1. monoclinic W-Ta-Al compound WTa<sub>2</sub>Al<sub>8</sub> in #12: hybrid DFT (HSE06) average DOS within approximately ±0.4 eV of the Fermi level 0.276 states/eV per atom
2. tetragonal Ta<sub>2</sub>MoSi<sub>2</sub> (tantalum molybdenum silicide) in #127: hybrid DFT (HSE06) lowest optical-branch frequency at the BZ center (negative for an imaginary mode) 96.08 cm-1
3. Cs2UO2Cl4 in C2/m, +4.5% biaxial strain in the (010) plane, other dimensions held: DFT (r2SCAN) mean nearest-neighbor separation 2.575 Å, d<sub>min</sub>(Cs–first shell) 3.537 Å, maximum distance from Cs to its first-shell neighbors 3.938 Å
4. LiAlC in P63/mmc: DFT (PBEsol) elastic stiffness constant C<sub>33</sub> 40.09 GPa, elastic stiffness constant C<sub>44</sub> 49.35 GPa, ν (Hill average) 0.216, longitudinal sound speed in the polycrystalline material 8.089 km s⁻¹, polycrystalline shear wave velocity 4.866 km s⁻¹, Debye characteristic temperature from elastic data 706.7 K
5. cubic Ge<sub>5</sub>C<sub>3</sub> in #215: DFT (LDA) B<sub>0</sub> 142 GPa
6. AgAlSiTe4 in I-4, +2.4% uniaxial strain along [001], other dimensions held: DFT (LDA) (remark: doubtful) directionally averaged hole effective mass (harmonic mean) 0.297 mₑ
7. hexagonal Mn-Ni-Bi compound Mn<sub>6</sub>NiBi<sub>2</sub> in #189, biaxially strained by -3% in the (10-10) plane: DFT (r2SCAN) computed band-gap energy 0.00 eV
8. CoB in I41/amd: hybrid DFT (HSE06) volume per atom 7.5 Å³/atom; vs experimental value: CoB (Pnma): volume 7.86 Å³/atom (diffraction)
9. trigonal Sn<sub>3</sub>SeTe<sub>2</sub> in #164: DFT (r2SCAN) volume per atom 30.5 Å³/atom
10. tetragonal V<sub>2</sub>B (vanadium boride) in #140, P = 5 GPa: AM05 average DOS within approximately ±0.2 eV of the Fermi level 0.602 states/eV per atom
11. tetragonal ordered Zn<sub>0.5</sub>Cd<sub>0.5</sub>Te in #115, uniaxial strain ε = -3% along [110]: bond-order (force field) total energy per atom referenced to zero strain 3.095 meV per atom, stress along the uniaxial loading direction (positive for tension) -1.068 GPa
12. orthorhombic IrAlO<sub>4</sub> (iridium aluminum oxide) in #65: hybrid DFT (HSE06) computed band-gap energy 0.00 eV
13. hexagonal BN: GFN1-xTB (tight binding) (remark: doubtful) directionally averaged hole effective mass (harmonic mean) 1.250 mₑ
14. triclinic C<sub>6</sub>H<sub>6</sub>N<sub>4</sub>O<sub>2</sub> in #2, P = 4 GPa: HSE06+D3 computed E<sub>g</sub>^dir 3.843 eV
15. Ti4C2TeSe in P-6m2, on the lattice of Zr4C2TeSe: SevenNet-l3i5 (machine-learned potential) elastic stiffness constant C<sub>11</sub> 109.0 GPa, elastic stiffness constant C<sub>12</sub> 41.39 GPa, elastic stiffness constant C<sub>13</sub> 13.48 GPa, elastic stiffness constant C<sub>33</sub> -7.15 GPa, elastic stiffness constant C<sub>44</sub> -1.95 GPa
16. trigonal ordered SrCd<sub>0.5</sub>Zn<sub>0.5</sub>OSe in #156: SCAN+rVV10 formation energy -1.94 eV/atom
17. rhombohedral Pb<sub>3</sub>Hg<sub>2</sub>Se<sub>2</sub>Te<sub>3</sub> in #160: PET-OMat-S (machine-learned potential) volume per atom 30.8 Å³/atom
18. orthorhombic MnGe<sub>4</sub>Se<sub>5</sub> in #71: DFT (r2SCAN) total magnetic moment per atom 0.50 μB per atom
19. 3R-MoS2 in R3m: r2SCAN+D3(BJ) volume per atom 17.8 Å³/atom; vs experimental value: volume 17.68 Å³/atom (diffraction)
20. H4MnO2Cl2 in C2/m, -3% uniaxial strain along [001]: hybrid DFT (HSE06) (remark: not the ground state) computed band-gap energy 4.91 eV
21. PdAu3Ga6 in P3m1, at 8 GPa: MS-PBEl average DOS within approximately ±0.2 eV of the Fermi level 0.279 states/eV per atom
22. tetragonal ordered Cd<sub>0.4</sub>Hg<sub>0.6</sub>Se in #119: hybrid DFT (HSE06) computed band-gap energy 0.42 eV
23. monoclinic K<sub>2</sub>AuGaF<sub>6</sub> (potassium gold gallium fluoride) in #12: HLE17 electron band mass 1.06 mₑ
24. cubic ordered ZnS<sub>0.25</sub>Te<sub>0.75</sub> in #215: hybrid DFT (HSE06) (remark: doubtful: the k-points may have missed a band edge, or a crossing of bands) computed band-gap energy 2.02 eV
25. Zn2SnSe4 in I-42m: DFT (r2SCAN) volume per atom 25.7 Å³/atom
26. YScN2 in C2/m: DFT (r2SCAN) d<sub>min</sub>(Y–first shell) 2.347 Å, maximum distance from Y to its first-shell neighbors 2.429 Å
27. tetragonal Ni<sub>5</sub>GeAs in #123: optB88-vdW average DOS within approximately ±0.2 eV of the Fermi level 0.602 states/eV per atom
28. tetragonal Zn<sub>2</sub>GeVAs<sub>4</sub> in #121: mBEEF (remark: not the ground state; doubtful: it includes the strain energy of another functional's geometry) formation energy -0.14 eV/atom
29. hexagonal Ti<sub>3</sub>AlC<sub>2</sub> (titanium aluminum carbide) in #194, biaxially strained by -2% in the (11-20) plane: hybrid DFT (HSE06) average DOS within approximately ±0.4 eV of the Fermi level 0.218 states/eV per atom, total energy per atom referenced to zero strain 13.33 meV per atom, mean in-plane normal stress in the tension-positive convention -8.831 GPa
30. monoclinic Al<sub>4</sub>N<sub>3</sub>P in #8: LAK (remark: doubtful: it includes the strain energy of another functional's geometry) formation energy -1.08 eV/atom
31. orthorhombic Rh-Zn compound Rh<sub>3</sub>Zn in #44, biaxially strained by +0.75% in the (100) plane: PET-MAD-S 1.6 (machine-learned potential) volume per atom 13.7 Å³/atom
32. monoclinic InSbF<sub>6</sub> in #12, uniaxial strain ε = -1.5% along [100]: PET-MAD-S 1.6 (machine-learned potential) volume per atom 17.3 Å³/atom